Calculated properties

Q: What does HSE give for cubic SrTiO3 (Pm-3m)?
A: The computed least direct gap is 3.71 eV.
In experiments on SrTiO3 (Pm-3m), the smallest direct gap is 3.77 eV (cubic perovskite, single crystal, 300 K, spectroscopic ellipsometry).

Q: What does r²SCAN give for chalcopyrite CuInS2 (102) (I-42d, no. 122)?
A: The surface energy is 0.57 J/m².